pyrite-type PtO2: calculated and measured properties

Bulk modulus: calculated: r²SCAN 289 GPa | lab: 314 GPa